r2SCAN meta-GGA gives CuZnAs (copper zinc arsenide) (space group P6_3mc) (+2.4% (11-20) biaxial strain, out-of-plane dimension fixed) a density of states N(E) averaged over approximately EF ± 0.2 eV of 0.056 states/eV per atom, an E_strain of 10.31 meV/atom and an average in-plane stress (σxx + σyy)/2 (tensile > 0) of 3.671 GPa.
AM05 gives Zn2Si (zinc silicide) (space group Fm-3m) a cell volume per atom of 16 A^3/atom.
r²SCAN+rVV10+SOC predicts that Pb2InNbO6 (lead indium niobium oxide) (space group Fm-3m) has a cell volume per atom of 14 A^3/atom.
DFT (PBEsol) gives Heusler TaNi2Ga a density of states N(E) averaged over approximately EF ± 0.2 eV of 0.548 states/eV per atom and a Fermi-surface average of vF of 3.641 10⁵ m/s.
LDA (VWN) gives PtCd5 intermetallic (space group P-6m2) a density of states N(E) averaged over approximately EF ± 0.2 eV of 0.344 states/eV per atom.
HSE06 hybrid DFT predicts that PbSi3CGe3 (space group Pmm2) (+3.6% (100) biaxial strain) (remark: without LO-TO splitting) has a highest Γ-point phonon frequency of 694 cm-1.
TM gives ordered Ti2Mo0.5W0.5C2 (space group Pm) a density of states N(E) averaged over approximately EF ± 0.4 eV of 0.389 states/eV per atom.
r2SCAN meta-GGA gives CeZrPd2Sb2 (space group C2/m) (-1.5% uniaxial strain along [11-20]) a magnetic moment of 0.0 μB per atom.
DFT (PBEsol) gives GeSn2 (space group P3m1) a formation energy from the elements of 0.1 eV atom⁻¹.
rMGGAC predicts that ordered Ga0.5Al0.5BN2 (space group Amm2) (-2.25% (001) biaxial strain) has a theoretical energy gap of 3.6 eV.
DFT (PBEsol) gives Zn2SiO4 (space group Pbam) a cell volume per atom of 9 A^3/atom. Experimentally, Zn2SiO4 (R-3) has a volume of 12.52 Å³/atom (diffraction).
MACE-MPA-0 (machine-learned potential) predicts that HfGeO4 (space group Cmmm) has a cell volume per atom of 11 A^3/atom. When HfGeO4 (I41/a) is measured, the volume is 10.34 Å³/atom (diffraction).
HISS gives Y3AlO (yttrium aluminum oxide) (space group Pm-3m) a lowest ω_opt(Γ) (< 0 if imaginary) of 158.5 cm-1.
HSE06 hybrid DFT gives Au2ZnGeSe4 (space group I-4) (remark: doubtful: the gap is so narrow that the bands may be inverted) a harmonic average of the effective mass of holes over crystal directions of 0.077 m_0.
DFT (PBEsol) gives BaO4IBr (space group Aea2) a theoretical energy gap of 1.2 eV.
MACE-MPA-0 (machine-learned potential) predicts that Mg2Rh4GaSi (space group P4/mmm) has a G_VRH of 79.30 GPa, an E_Hill of 205.8 GPa, an elastic stiffness constant C11 of 279.1 GPa, an elastic stiffness constant C12 of 113.5 GPa, an elastic stiffness constant C13 of 119.3 GPa and an elastic stiffness constant C33 of 260.8 GPa.